Simulation summary

According to HSE06 hybrid DFT, LiInSi2N4 (Pc) has a computed band gap of 3.99 eV. At the r2SCAN meta-GGA level, GdCu2NiO6 (P-1) (remark: the magnetic order is undecided) shows a magnetic moment of 0.00 μB per atom. According to r2SCAN meta-GGA, BaOs2O6 (P-31m) (nonmagnetic calculation) has a formation energy of -1.60 eV per atom. According to the filling of voids (a learned potential's choice of filling), VP2O7 (P21) (element: Li) has a Li atoms taken up per formula unit of 1. At the r²SCAN+U level, Li4Fe3VO8 (R-3m) shows a largest atomic moment of 3.98 μB, a magnetisation of 1.04 T and a lead of parallel spins over the best other order of -54 meV per magnetic atom. At the HSE06 with spin-orbit coupling level, half-Heusler ScNiSb shows a computed band gap of 0.35 eV. In the lab, it shows a band gap of 0.38 eV (Arrhenius fit of resistivity). According to r2SCAN meta-GGA, Sc3AsS3 (Pc) has a density of 3.41 g/cm³, an energy above competing phases of 36 meV/atom and a cohesive energy of 5.39 eV/atom. According to r2SCAN meta-GGA, NaBiO2 (Ibam) has a volume of 17.5 Å³ per atom. Experiment gives NaBiO2 (C2/c) a volume of 15.60 Å³/atom (diffraction). At the r²SCAN+U level, SrCo2V2O8 (strontium cobalt vanadate) (I41cd) shows a density of 4.55 g/cm³ and an energy above competing phases of -11 meV/atom. According to GGA-PBE, CsBaTaTe4 (P21/m) has a density of 5.08 g/cm³, an energy above competing phases of 5 meV/atom and a cohesive energy of 3.86 eV/atom. At the r2SCAN meta-GGA level, LiFe3O5 (P21) shows a density of 3.64 g/cm³ and a cohesive energy of 5.03 eV/atom. At the r²SCAN+U level, NiCrOF5 (P1) shows a density of 4.00 g/cm³. At the r2SCAN meta-GGA level, MnRuRhAs (P4/nmm) shows a largest atomic moment of 3.82 μB, a magnetisation of 1.04 T, a size of the spin polarisation at Fermi level of 76 % and a lead of parallel spins over the best other order of 48 meV per magnetic atom. At the r2SCAN meta-GGA level, Li2Cu3Zn (R-3m) shows a volume of 13.8 Å³ per atom. At the r²SCAN+U level, K2MgCrF6 (Cmmm) shows a density of 3.28 g/cm³ and an energy above competing phases of 34 meV/atom. At the GGA-PBE level, TiVCl6 (Fdd2) shows a volume of 25.2 Å³ per atom.